First-principles data

- V2Mn3Al (Cmmm), +1.6% [100] uniaxial strain, lateral dimensions fixed: DFT (PBEsol) (remark: doubtful; without LO-TO splitting) highest phonon wavenumber at q = 0 (without LO–TO splitting) 412 cm-1
- Pb3Sn2SeTe4 (I4mm): r2SCAN meta-GGA (remark: without LO-TO splitting) highest phonon wavenumber at q = 0 (without LO–TO splitting) 140 cm-1
- MgHgS2 (R-3m): r2SCAN meta-GGA (remark: without LO-TO splitting) highest phonon wavenumber at q = 0 (without LO–TO splitting) 389 cm-1
- 4H-zinc sulfide, (0001) in-plane biaxial strain of +1.2%: DFT (PBEsol) (remark: without LO-TO splitting) highest phonon wavenumber at q = 0 (without LO–TO splitting) 333 cm-1 [lab value: unstrained ZnS (F-43m): highest zone-centre phonon = 278 cm⁻¹ (at 16 K, by Raman scattering)]
- MnRhF6 (R-3): r2SCAN meta-GGA (remark: not the ground state; without LO-TO splitting) highest phonon wavenumber at q = 0 (without LO–TO splitting) 511 cm-1
- MgCd3S4 (C2/m): DFT (PBEsol) (remark: without LO-TO splitting) highest phonon wavenumber at q = 0 (without LO–TO splitting) 276 cm-1
- Ba4ZnCd (Cmmm), (001) in-plane biaxial strain of -1.5%: r2SCAN meta-GGA (remark: without LO-TO splitting) highest phonon wavenumber at q = 0 (without LO–TO splitting) 98 cm-1
- KN3 (potassium azide) (R-3m): PET-OMAD-S (machine-learned potential) (remark: without LO-TO splitting) highest phonon wavenumber at q = 0 (without LO–TO splitting) 2140 cm-1 [lab value: KN3 (I4/mcm): highest zone-centre phonon = 2030 cm⁻¹ (powder, IR spectroscopy)]
- SrAg2PbGe (Imm2): PET-OMat-S (machine-learned potential) (remark: without LO-TO splitting) highest phonon wavenumber at q = 0 (without LO–TO splitting) 184 cm-1
- Ag2In (Cmcm), +1.5% biaxial strain in the (001) plane, other dimensions held: DFT (PBEsol) (remark: doubtful: the k-mesh, or the interpolation on it, may be too coarse; without LO-TO splitting) highest phonon wavenumber at q = 0 (without LO–TO splitting) 158 cm-1
- arsenopyrite-type iridium pernitride, [010] axis strained uniaxially by -1.2%: HSE06 hybrid DFT (remark: without LO-TO splitting) highest phonon wavenumber at q = 0 (without LO–TO splitting) 984 cm-1
- ZrNiCuSi2 (I-4m2), +1.2% uniaxial strain along [100]: DFT (PBEsol) (remark: without LO-TO splitting) highest phonon wavenumber at q = 0 (without LO–TO splitting) 511 cm-1
- BaGa2O4 (barium gallate) (I4_1/a): r2SCAN meta-GGA (remark: without LO-TO splitting) highest phonon wavenumber at q = 0 (without LO–TO splitting) 669 cm-1
- SrRh2B2N (I4/mmm), under 5 GPa pressure: HSE06 hybrid DFT (remark: without LO-TO splitting) highest phonon wavenumber at q = 0 (without LO–TO splitting) 1220 cm-1
- Ni3Si (trinickel silicide) (Pm-3m), shear strain of +2.25% between the [110] and [001] directions: DFT (PBEsol) (remark: without LO-TO splitting) highest phonon wavenumber at q = 0 (without LO–TO splitting) 342 cm-1
- RbTaF3 (Pm-3m): DFT (PBEsol) (remark: without LO-TO splitting) highest phonon wavenumber at q = 0 (without LO–TO splitting) 427 cm-1
- IrRhCdGa (F-43m): DFT-LDA (remark: without LO-TO splitting) highest phonon wavenumber at q = 0 (without LO–TO splitting) 221 cm-1
- InGaS2 (R3m): rVV10 (remark: without LO-TO splitting) highest phonon wavenumber at q = 0 (without LO–TO splitting) 317 cm-1
- Cd2Zn3STe4 (R3m): Stillinger-Weber (force field) (remark: without LO-TO splitting) highest phonon wavenumber at q = 0 (without LO–TO splitting) 387 cm-1
- SrZrSi2O7 (Cmcm): r²SCAN+D3(BJ) (remark: without LO-TO splitting) highest phonon wavenumber at q = 0 (without LO–TO splitting) 1217 cm-1
- LiLa2AuO2Te2 (P-4m2), (001) in-plane biaxial strain of -0.75%: r²SCAN+D3(BJ) (remark: without LO-TO splitting) highest phonon wavenumber at q = 0 (without LO–TO splitting) 419 cm-1
- BaVZnF6 (P312): HSE06 hybrid DFT (remark: without LO-TO splitting) highest phonon wavenumber at q = 0 (without LO–TO splitting) 429 cm-1
- In5N4P (R3m), -2.25% [0001] uniaxial strain, lateral dimensions fixed: PET-OMat-S (machine-learned potential) (remark: without LO-TO splitting) highest phonon wavenumber at q = 0 (without LO–TO splitting) 551 cm-1
- CsRbK2ZnAs2 (R3m): PET-OMat-S (machine-learned potential) (remark: without LO-TO splitting) highest phonon wavenumber at q = 0 (without LO–TO splitting) 308 cm-1
- AlB2-type ZrB2 (P6/mmm), +4.5% shear strain between [11-20] and [1-100]: DFT (PBEsol) (remark: without LO-TO splitting) highest phonon wavenumber at q = 0 (without LO–TO splitting) 845 cm-1
- CrB-type tungsten monoboride, [010] axis strained uniaxially by -1.2%: HISS (remark: without LO-TO splitting) highest phonon wavenumber at q = 0 (without LO–TO splitting) 680 cm-1
- SrNiSn2Ge (I4mm): DFT (PBEsol) (remark: without LO-TO splitting) highest phonon wavenumber at q = 0 (without LO–TO splitting) 253 cm-1
- BaAsH (P21/m): PBEsol+SOC (remark: without LO-TO splitting) highest phonon wavenumber at q = 0 (without LO–TO splitting) 1867 cm-1
- LaPd2Pt2Ag (Imm2): DFT (PBEsol) (remark: without LO-TO splitting) highest phonon wavenumber at q = 0 (without LO–TO splitting) 267 cm-1
- Ca3Hf2O7 (I4/mmm): SevenNet-0 (machine-learned potential) (remark: without LO-TO splitting) highest phonon wavenumber at q = 0 (without LO–TO splitting) 773 cm-1
- Sn3ZnO4 (Amm2), (001) in-plane biaxial strain of -3%: r²SCAN+D3(BJ) (remark: without LO-TO splitting) highest phonon wavenumber at q = 0 (without LO–TO splitting) 582 cm-1
- Rb2CaMgAs2 (P-4m2): SOGGA (remark: without LO-TO splitting) highest phonon wavenumber at q = 0 (without LO–TO splitting) 250 cm-1